Calculated properties

DFT (r2SCAN) gives Ca1 H8 Li1 Mn1 (I-4) a r2SCAN gap without the coupling of 1.99 eV.
DFT (r2SCAN) gives Na1 O6 Sc1 Se2 (Pnma) a r2SCAN gap without the coupling of 4.32 eV. Experiment gives it an optical gap of 5.5 eV (298 K, UV-vis diffuse reflectance).
DFT (r2SCAN) predicts that Al1 In1 S2 Se1 (Cmc2_1) has a r2SCAN gap without the coupling of 2.11 eV.
DFT (r2SCAN) predicts that Rb2Y2HfS6 (C2/m) has a r2SCAN gap without the coupling of 2.44 eV.
DFT (r2SCAN) gives RbAg2PSe2S2 (C2) a r2SCAN gap without the coupling of 1.27 eV.
DFT (r2SCAN) gives Ba1 Cd1 Cs2 I6 (Fm-3m) a r2SCAN gap without the coupling of 2.97 eV.
DFT (r2SCAN) gives Cs2 F3 Rb1 (Immm) a r2SCAN gap without the coupling of 6.13 eV.
DFT (r2SCAN) predicts that K3Hg2CdF9 (P-3m1) has a r2SCAN gap without the coupling of 1.84 eV.
DFT (r2SCAN) gives C28H24O4 (P-1) a r2SCAN gap without the coupling of 2.42 eV.
DFT (r2SCAN) gives Bi2 Ca1 O10 P2 (Fdd2) a r2SCAN gap without the coupling of 2.19 eV.
DFT (r2SCAN) gives PbLuAuS3 (Cmcm) a r2SCAN gap without the coupling of 1.50 eV.
DFT (r2SCAN) predicts that Mg1 O6 Pb2 U1 (P2_1/c) has a r2SCAN gap without the coupling of 1.47 eV.